In the lab, GaSe (phase not stated) shows an ionisation energy of 5.4 eV. HSE06@PBE gives a two-dimensional crystal of 3R-gallium(II) selenide (3 layers) (remark: doubtful) an ionization energy of 5.7 eV.
PET-MAD-S 1.6+D3(BJ) (machine-learned potential) predicts that P on the Se site (next to 3 In) in InGaSe$_2$ in R3m (1 in 14) has a substitutional energy of 1.6 eV.
r2SCAN meta-GGA predicts that a neutral N vacancy (next to 3 Hf, 1 Ti and 2 Zr) in Hf$_3$ZrTi$_2$N$_6$ in P$\bar{1}$ (24-atom cell, from the pure elements) (remark: doubtful) has a formation energy of 3.4 eV.
DFT (PBEsol) predicts that V$_2$FeCoPd$_6$Ni$_6$ in I$\bar{4}$2m has an atomic volume of 12 Å³ per atom.
r2SCAN meta-GGA gives a neutral O self-interstitial in BaSrRu$_2$O$_6$ in Amm2 (30-atom cell) an electronic density of states near the Fermi level (within about 0.4 eV) of 0.525 states/eV per atom.
DFT-LDA gives a neutral In vacancy in InGaPAs in C222 (under -2.4% of biaxial strain in the (110) plane (on the ordered crystal's own axes), 32-atom cell, from the pure elements) (remark: doubtful: it includes the strain energy of another functional's geometry) a formation energy of 3.6 eV.
HSE06@PBE predicts that the (010) surface of GeSiN2O in Cc (8.5 Å film) has a theoretical min. direct gap of 3.807 eV.
DFT (PBEsol) predicts that a neutral N vacancy (next to 3 Nb and 3 Ta) in HfTa2Nb3N6 in Pm (24-atom cell, from the pure elements) has a formation energy of 2.9 eV.
HSEsol predicts that a neutral Cd vacancy in CdZnTe$_2$ in R3m (28-atom cell) (remark: doubtful) has a net magnetic moment of the simulation cell (spin only) of 2 Bohr magnetons.
DFT-LDA gives a neutral Co vacancy in Co3NiSi8 in Pm-3m (24-atom cell, from the pure elements) (remark: doubtful: it includes the strain energy of another functional's geometry) a formation energy of 3.1 eV.
In the lab, ZnTe (F-43m) shows a shear modulus of 23.4 GPa, a Young's modulus of 61.1 GPa and a Poisson's ratio of 0.3 (isotropic average of measured elastic constants). PET-MAD-S 1.6 (machine-learned potential) predicts that B1 zinc telluride has an arithmetic mean of the Voigt and Reuss shear moduli of 31.73 GPa, an E$_{VRH}$ of 79.95 GPa, an elastic constant C$_{11}$ of 103.3 GPa, an elastic constant C$_{12}$ of 31.53 GPa, an elastic constant C$_{44}$ of 29.22 GPa and a Poisson's ratio ν$_H$ in the Hill approximation of 0.260.
vdW-DF-cx gives Y$_2$Sc$_2$AlN$_5$ in Cm (remark: doubtful: it includes the strain energy of another functional's geometry) a ΔE$_f$ of -2.0 eV per atom.
DFT (PBE) predicts that the PbCdSSe (11$\bar{2}$0) surface in R3m (8.0 Å film) has a CBM depth below vacuum of 3.3 eV.
PET-OMat-S (machine-learned potential) gives a neutral Hf vacancy (next to 6 N) in Hf$_2$Ti$_2$CN$_3$ in R3m (32-atom cell, from the pure elements) a formation energy of 3.1 eV.
r2SCAN meta-GGA gives a neutral Pt vacancy in HfPtSi in Pnma (24-atom cell) an average outward movement of the atoms coordinating the defect site of -0.043 Å and a greatest distance moved by any host atom of 0.122 Å.
DFT (PBE) predicts that a film, in (10$\bar{1}$0) orientation, of ditantalum carbide (about 8 Å thick, with Nb for the outermost Ta) has an electronic density of states near the Fermi level (within about 0.2 eV) of 0.756 states/eV per atom.
Measurements on MgZnO2 (alloy, P63mc) find a band gap of 4.5 eV (film). HSE06@PBE gives MgZnO$_2$ in Pmc2$_1$ a theoretical bandgap energy of 3.9 eV.
MS2 predicts that a neutral S vacancy (site 3 of 6) in Cd5HgS6 in Pm (24-atom cell, from the pure elements) (remark: doubtful: it includes the strain energy of another functional's geometry) has a formation energy of 1.7 eV.
r2SCAN meta-GGA predicts that the (11-20) surface of TiNb3C2N2 in P-6m2 (6.1 Å film) has a work function Φ of 4.0 eV.
PET-OMAD-S (machine-learned potential) predicts that Ga2Al2Sb3P in P3m1 has a bulk modulus B$_0$ of 55 GPa.
DFT (PBEsol) gives wolframite-type scandium orthotantalate in P2/c a ΔE$_f$ of -3.3 eV per atom.
r2SCAN meta-GGA predicts that the LAH (110) surface in P$\bar{4}$3m (11.3 Å film) has an ionization energy of 7.5 eV.
SevenNet-0+D3(BJ) (machine-learned potential) gives SnAl$_2$O$_4$ in Ama2 a bulk modulus B$_0$ of 60 GPa.
PET-OMAD-S (machine-learned potential) predicts that S substituting for Se in KMo3Se3 in P63/m (1 in 12) has a substitutional energy of -0.3 eV.